Simulation summary

GFN1-xTB (tight binding) gives Ti in Fm-3m a volume of 18.3 Å³/atom. Experiment gives Ti (P63/mmc) a volume of 17.64 Å³/atom (diffraction).
PBEsol gives pyrochlore Lu2Hf2O7 in Fd-3m a computed band gap of 2.48 eV.
r2SCAN predicts that GeSn7 in P-43m (-1.6% uniaxial deformation along [110]) has a volume of 33.4 Å³/atom.
PET-OMat-S+D3(BJ) (machine-learned potential) gives Al2O3 in R3m (remark: without LO-TO splitting) a highest zone-center phonon frequency of 857 cm-1. Experiment gives Al2O3 (corundum, R-3c) a highest zone-centre phonon of 751 cm⁻¹ (ceramic, Raman backscattering).
PBE+U predicts that Ca2Cu2CrO5 in Cmmm has a largest spin moment on one atom of 3.510 μB.
r2SCAN predicts that LaY5Al2O12 in Cm (applied [001]–[010] shear of +1.12%) has an energy relative to the unstrained cell of 0.324 meV/atom and a shear stress of 0.655 GPa.
r2SCAN+rVV10 gives Cd2Zn2S3Se in P3m1 ((0001) biaxial strain, ε∥ = +1.5%, ε⊥ = 0) an energy relative to the unstrained cell of 4.560 meV/atom and a mean in-plane stress, positive in tension of 2.063 GPa.
r2SCAN predicts that Mn3Ga in P2_1/m (remark: doubtful: the run may have ended in a false, metastable or unconverged electronic or spin state) has a net magnetic moment of 0.00 μB/atom. When Mn3Ga (D0_22, I4/mmm) is measured, the saturation moment per atom is 0.1 μB.
Tersoff (force field) gives Ge3Si in P3m1 (applied [0001]–[11-20] shear of +6.75%) a lowest optical phonon at the zone centre (negative if imaginary) of 112.4 cm⁻¹.
PBEsol gives Hg2MgS2Se in I-4m2 a computed band gap of 0.20 eV.
HSE06 gives Sc2Ge2Te5 in P-3m1 (-2.4% biaxial strain in the (0001) plane) a computed band gap of 0.70 eV.
PBEsol predicts that Sn2GeSi in R3m has a volume of 27.7 Å³/atom.
GW (G0W0@PBE) gives SiCO4 in Cmmm a computed smallest direct gap of 4.139 eV.
PBE+D3(BJ) gives AgAuBr2 in P3m1 (pressurized to 0.5 GPa) a change in volume of -2.111 %.
PBEsol gives BaSrGa10 in P6/mmm a density of states within about 0.4 eV of the Fermi level of 0.378 states/eV per atom.
PBE predicts that In2GaAlAs4 in Cm has a formation energy of -0.32 eV/atom.
PBEsol gives CrN in P-6m2 a density of states within about 0.2 eV of the Fermi level of 0.698 states/eV per atom and a mean Fermi velocity of 3.342 10⁵ m/s.
SevenNet-0 (machine-learned potential) gives AuAgO in F-43m (remark: without LO-TO splitting) a highest zone-center phonon frequency of 109 cm-1.
PBE gives ScLuAl2O6 in I-42m a density of 6.223 g/cm³, a mean distance to the nearest neighbour of 1.947 Å, a lattice constant a of 5.193 Å, a lattice constant c of 7.319 Å and a mean distance from the Sc site to its 12 nearest neighbours of 2.607 Å.
HSE06 gives a freestanding sheet of Mn2Cl3Br3 a net magnetic moment of 1.00 μB/atom.
rev-vdW-DF2 gives SbBN2 in P-3m1 (+4.5% uniaxial deformation along [0001]) a lattice constant a of 2.860 Å, a lattice constant c of 16.56 Å, a density of 4.546 g/cm³, a mean distance to the nearest neighbour of 1.843 Å, a shortest distance from B to its first shell of neighbours of 1.651 Å and a longest distance from B to its first shell of neighbours of 1.651 Å.
PET-OMat-S (machine-learned potential) gives HfTi2N3 in Immm a lowest optical phonon at the zone centre (negative if imaginary) of 145.7 cm⁻¹.
SevenNet-l3i5 (machine-learned potential) predicts that KNaCo4Se4 in C2/m (under biaxial strain of +0.75% in the (001) plane) has an energy relative to the unstrained cell of 0.451 meV/atom and a mean in-plane stress, positive in tension of 0.494 GPa.
PBEsol gives TiGeSi in Fdd2 (under biaxial strain of -1.6% in the (001) plane) a lattice constant a of 4.805 Å, a lattice constant b of 8.492 Å, a lattice constant c of 8.385 Å, a density of 5.769 g/cm³, a mean distance to the nearest neighbour of 2.534 Å and a shortest distance from Ge to its first shell of neighbours of 2.537 Å.